{"compound": "Rb2LiCrI6 (10-10)", "space_group": "P-3m1", "system": "6.8 Å film", "method": "r2SCAN+SOC", "ionization energy [eV]": 5.40}
{"compound": "Cu2ZnSnS4", "space_group": "Pmn21", "system": "tantalum-on-tin substitution, 1 in 4", "method": "GAM", "remark": "doubtful: it includes the strain energy of another functional's geometry", "substitution energy [eV]": 0.37}
{"compound": "fergusonite LaNbO4", "space_group": "C2/c", "system": "barium-on-lanthanum substitution, 1 in 4", "method": "rVV10", "remark": "doubtful: the moment doesn't fit the electron count, so bands are partly filled on this k-mesh", "theoretical widest gap near the Fermi level [eV]": 3.813, "theoretical gap between filled and empty levels [eV]": 0.000, "experiment": "undoped LaNbO4 (monoclinic fergusonite, C2/c): band gap = 4.35 eV (powder, UV-vis diffuse reflectance)"}
{"compound": "La2PdCu3Al4", "space_group": "C222", "method": "optB86b-vdW", "density of states within about 0.4 eV of the Fermi level [states/eV per atom]": 0.669}
{"compound": "CoPtNi2Si5", "space_group": "P3m1", "system": "(11-20) surface, 5.6 Å film", "method": "r2SCAN", "surface energy [J/m²]": 1.64}
{"compound": "NbMoC2", "space_group": "P-62m", "method": "r2SCAN", "transverse speed of sound in a polycrystal [km/s]": 4.417, "elastic Debye temperature [K]": 660.6}
{"compound": "HfTi3C2As2", "space_group": "P3m1", "method": "HSE06", "density of states within about 0.2 eV of the Fermi level [states/eV per atom]": 0.516}
{"compound": "AgCu9 (110)", "space_group": "Pmmm", "system": "8.3 Å film", "method": "r2SCAN", "remark": "doubtful", "density of states within about 0.2 eV of the Fermi level [states/eV per atom]": 0.363}
{"compound": "HfTiFeIr (110)", "space_group": "F-43m", "system": "4.4 Å film", "method": "r2SCAN", "remark": "doubtful", "density of states within about 0.2 eV of the Fermi level [states/eV per atom]": 0.863, "spin polarisation near the Fermi level [%]": -34.26, "largest spin moment on one atom [μB]": 2.078}
{"compound": "La8As3PSe4", "space_group": "R-3m", "system": "Cl substituting for Se (site 1 of 2), 1 in 8", "method": "PBEsol", "density of states within about 0.4 eV of the Fermi level [states/eV per atom]": 0.448}
{"compound": "PbO", "space_group": "P63mc", "system": "two-dimensional crystal, 4 layers", "method": "r2SCAN+rVV10", "mean distance to the nearest neighbour [Å]": 2.242, "height between the outermost atoms [Å]": 21.21, "mean spacing of the layers [Å]": 6.118}
{"compound": "Ni4Co4Si3Ge", "space_group": "Pm", "method": "r2SCAN", "density of states within about 0.4 eV of the Fermi level [states/eV per atom]": 0.769}
{"compound": "In6AlP5Sb2", "space_group": "R3m", "system": "neutral phosphorus vacancy (site 5 of 5), 42-atom cell, from the pure elements", "method": "r2SCAN+D3(BJ)", "remark": "doubtful", "formation energy [eV]": 2.74}
{"compound": "Nb2Sn2Te3S3Se2", "space_group": "Cm", "method": "PET-OMat-S (machine-learned potential)", "remark": "doubtful: it includes the strain energy of another functional's geometry", "formation energy [eV per atom]": -0.45}
{"compound": "RbLiSnCl6", "space_group": "P312", "system": "(11-20) surface, 13.0 Å film", "method": "PBEsol", "electron affinity [eV]": 5.08}
{"compound": "Hf3Zr2S9Se", "space_group": "P3m1", "system": "neutral sulfur vacancy (site 2 of 9), 45-atom cell", "method": "r2SCAN+D3(BJ)", "mean outward shift of the defect site's first shell of neighbours [Å]": 0.340, "largest shift of a host atom [Å]": 0.357}
{"compound": "Au2Ag3Cu2", "space_group": "Cmmm", "method": "HSE06", "theoretical band gap [eV]": 0.00}
{"compound": "MgLa2N2", "space_group": "I4/mmm", "system": "manganese-on-magnesium substitution, 1 in 5", "method": "PBEsol+DMFT", "largest lasting moment of a d shell in the paramagnet [μB]": 4.159, "largest instantaneous moment of a d shell [μB]": 4.261}
{"compound": "LaCuGa3", "space_group": "Fmm2", "method": "SG4", "density of states within about 0.4 eV of the Fermi level [states/eV per atom]": 0.319}
{"compound": "Cu3Au5", "space_group": "Amm2", "method": "BEEF-vdW", "density of states within about 0.4 eV of the Fermi level [states/eV per atom]": 0.297}
{"compound": "Ti2WMn3", "space_group": "P4/mmm", "system": "neutral Mn vacancy (8-fold site), 24-atom cell, from the pure elements", "method": "PET-OMat-S (machine-learned potential)", "formation energy [eV]": 1.99}
{"compound": "Sn4Sb3Te", "space_group": "Cmmm", "system": "iodine-on-tellurium substitution, 1 in 4", "method": "PBEsol+D3(BJ)", "remark": "doubtful: it includes the strain energy of another functional's geometry", "substitution energy [eV]": -0.40}
{"compound": "SrMgHfZrSb4", "space_group": "P-1", "method": "r2SCAN", "energy of mixing from Mg2HfZrSb4 and Sr2HfZrSb4 in the P2/m structure [meV/atom]": 30.73}
{"compound": "Ta2WN3 (11-20)", "space_group": "P-6m2", "system": "5.8 Å film", "method": "HSE06", "theoretical band gap [eV]": 0.00}